| Compound | Space group | experiment | Theory | Remark | Result |
|---|---|---|---|---|---|
| Sr2Mn2SnO8 | C2/m | - | PET-OMat-S+D3(BJ) (machine-learned potential) | - | G_H 45.52 GPa; Hill-averaged Young's modulus 120.7 GPa; isotropic Poisson ratio (VRH) 0.325; polycrystalline longitudinal sound velocity 5.942 km s⁻¹; transverse elastic wave velocity in the polycrystal 3.023 km s⁻¹; θ_D from elastic constants 422.2 K |
| Ge4IrNi4PdSi2 | I4mm | - | MACE-MPA-0 (machine-learned potential) | - | G_H 37.57 GPa; Hill-averaged Young's modulus 102.5 GPa; highest Gamma-point phonon wavenumber of the calculated cell 295.2 1/cm; mixing energy relative to PdNi2Ge2Si and IrNi2Ge2Si in the P4mm structure -2.434 meV/atom; isotropic Poisson ratio (VRH) 0.364; polycrystalline longitudinal sound velocity 4.500 km s⁻¹ |
| AlGa2HfNiRu2Ti2 | Amm2 | - | PET-OMat-S (machine-learned potential) | - | G_H 53.09 GPa; Hill-averaged Young's modulus 142.3 GPa; highest Gamma-point phonon wavenumber of the calculated cell 330.2 1/cm; mixing energy relative to Ti3Ru2NiGa2Al and Hf3Ru2NiGa2Al in the Amm2 structure 11.54 meV/atom; isotropic Poisson ratio (VRH) 0.341; polycrystalline longitudinal sound velocity 5.115 km s⁻¹ |
| HgSe | Cmc21 | HgSe (F-43m): shear modulus = 14.8 GPa (isotropic average of measured elastic constants), Poisson's ratio = 0.361 (isotropic average of measured elastic constants), Debye temperature = 151 K (from elastic constants, 10 MHz pulse-echo elastic constants) | r2SCAN | - | G_H 13.27 GPa; Hill-averaged Young's modulus 36.55 GPa; isotropic Poisson ratio (VRH) 0.378; polycrystalline longitudinal sound velocity 2.932 km s⁻¹; transverse elastic wave velocity in the polycrystal 1.300 km s⁻¹; θ_D from elastic constants 141.3 K |
| CrN5Ti4 | I4/mmm | - | MACE-MPA-0 (machine-learned potential) | not the ground state | G_H 138.9 GPa; Hill-averaged Young's modulus 349.8 GPa; single-crystal elastic constant C11 438.4 GPa; single-crystal elastic constant C12 196.1 GPa; single-crystal elastic constant C13 109.8 GPa; single-crystal elastic constant C33 469.1 GPa |
| Al4Ga5InP6Sb4 | Cm | - | PET-OMat-S (machine-learned potential) | - | G_H 33.99 GPa; Hill-averaged Young's modulus 85.51 GPa; highest Gamma-point phonon wavenumber of the calculated cell 419.4 1/cm; mixing energy relative to In3Al2P3Sb2 and Ga3Al2P3Sb2 in the R3m structure -2.078 meV/atom; isotropic Poisson ratio (VRH) 0.258; empirically estimated Vickers hardness 5.132 GPa |
| Pd2Sc3Zn3 | P-62m | - | MACE-MPA-0 (machine-learned potential) | - | G_H 31.47 GPa; Hill-averaged Young's modulus 82.69 GPa; single-crystal elastic constant C11 109.8 GPa; single-crystal elastic constant C12 52.68 GPa; single-crystal elastic constant C13 60.08 GPa; single-crystal elastic constant C33 101.4 GPa |
| AsIRa2 | R-3m | - | PET-MAD-S 1.6 (machine-learned potential) | - | G_H 8.17 GPa; Hill-averaged Young's modulus 21.56 GPa; single-crystal elastic constant C11 36.54 GPa; single-crystal elastic constant C12 11.00 GPa; single-crystal elastic constant C13 15.19 GPa; single-crystal elastic constant C33 24.50 GPa |
| As2S2Sb4Se | C2/m | - | SevenNet-l3i5 (machine-learned potential) | doubtful: it relaxed to a cell whose proportions differ from the given one's by over 8% | G_H 10.00 GPa; Hill-averaged Young's modulus 25.54 GPa; highest Gamma-point phonon wavenumber of the calculated cell 235.7 1/cm; mixing energy relative to Sb4As2Se3 and Sb4As2S3 in the C2/m structure 0.798 meV/atom; isotropic Poisson ratio (VRH) 0.277; polycrystalline longitudinal sound velocity 2.587 km s⁻¹ |
| AuInBi | R-3m | - | PET-MAD-S 1.6 (machine-learned potential) | - | G_H 12.21 GPa; Hill-averaged Young's modulus 34.27 GPa; isotropic Poisson ratio (VRH) 0.403; polycrystalline longitudinal sound velocity 2.600 km s⁻¹; transverse elastic wave velocity in the polycrystal 1.048 km s⁻¹; θ_D from elastic constants 119.4 K |
| AsPSTe2 | C2/m | - | rVV10 | - | G_H 22.40 GPa; Hill-averaged Young's modulus 56.21 GPa; highest Gamma-point phonon wavenumber of the calculated cell 276.9 1/cm; isotropic Poisson ratio (VRH) 0.254 |
| BiCu3O6Y2 | C2/m | - | SevenNet-0+D3(BJ) (machine-learned potential) | - | G_H 19.95 GPa; Hill-averaged Young's modulus 56.56 GPa; highest Gamma-point phonon wavenumber of the calculated cell 684.6 1/cm; mixing energy relative to YCuO2 and BiCuO2 in the R-3m structure -3.573 meV/atom; isotropic Poisson ratio (VRH) 0.418; polycrystalline longitudinal sound velocity 4.923 km s⁻¹ |
| WPt5 | Cmmm | - | EAM (force field) | - | G_H 42.18 GPa; Hill-averaged Young's modulus 119.2 GPa; isotropic Poisson ratio (VRH) 0.413; polycrystalline longitudinal sound velocity 3.719 km s⁻¹; transverse elastic wave velocity in the polycrystal 1.430 km s⁻¹; θ_D from elastic constants 193.4 K |
| Al7Nb4Ta2 | R-3m | - | SevenNet-l3i5 (machine-learned potential) | - | G_H 59.19 GPa; Hill-averaged Young's modulus 157.9 GPa; single-crystal elastic constant C11 246.9 GPa; single-crystal elastic constant C12 125.5 GPa; single-crystal elastic constant C13 101.8 GPa; single-crystal elastic constant C33 274.3 GPa |
| AlGa4La | Cmcm | - | SevenNet-0 (machine-learned potential) | - | G_H 13.83 GPa; Hill-averaged Young's modulus 38.50 GPa; isotropic Poisson ratio (VRH) 0.392; polycrystalline longitudinal sound velocity 3.592 km s⁻¹; transverse elastic wave velocity in the polycrystal 1.514 km s⁻¹; θ_D from elastic constants 186.5 K |
| Al3CoCu2Li2Zr | Amm2 | - | PET-OMat-S (machine-learned potential) | - | G_H 30.37 GPa; Hill-averaged Young's modulus 81.18 GPa; highest Gamma-point phonon wavenumber of the calculated cell 386.7 1/cm; isotropic Poisson ratio (VRH) 0.337; polycrystalline longitudinal sound velocity 5.156 km s⁻¹; transverse elastic wave velocity in the polycrystal 2.558 km s⁻¹ |